* CsAs₄O₆F (P6/mmm): HSE06 hybrid DFT calculated band gap 4.7 eV
* beta-PbO (Pbcm): HSE06+D3 calculated band gap 2.9 eV [expt.: band gap 2.7 eV (at an unstated temperature)]
* PbOF (P2/c): optB86b-vdW calculated band gap 1.1 eV
* Hf₂N₂S (Immm): r2SCAN+rVV10 calculated band gap 2.5 eV
* monoclinic Li₃InCl₆: r2SCAN+rVV10 calculated band gap 4.1 eV
* rubidium calcium hafnium nitride (Rb₂CaHf₈N₁₂) (C2/m): HSE06 hybrid DFT calculated band gap 2.9 eV
* Li-Ir-Sn compound LiIrSn₄ (I4/mcm): GGA-PBE calculated band gap 0.0 eV
* ZrNBr (R-3m): HSE06 hybrid DFT calculated band gap 2.4 eV
* Ac₂O₂(SO₄) (C2/c): HSE06 hybrid DFT calculated band gap 6.3 eV
* PoOI₂ (P2₁/m): DD-r2SCANH with spin-orbit coupling calculated band gap 1.7 eV
* heterogenite (CoO₂H) (R-3m): HSE06 hybrid DFT calculated band gap 4.1 eV
* D022 NbPd₃ (I4/mmm): r2SCAN meta-GGA calculated band gap 0.0 eV
* barium copper nitride (BaCuN) (I4/mmm): r2SCAN+rVV10 calculated band gap 0.0 eV
* Ba₂TeCl₂ (P-3m1): HSE06 hybrid DFT calculated band gap 3.7 eV
* Sr3Be4N4Te (P4/nbm): r2SCAN meta-GGA calculated band gap 1.5 eV
* cobalt boride (Co₃B) (Pnma): r2SCAN meta-GGA calculated band gap 0.0 eV [expt.: band gap 0 eV (a metal, no gap)]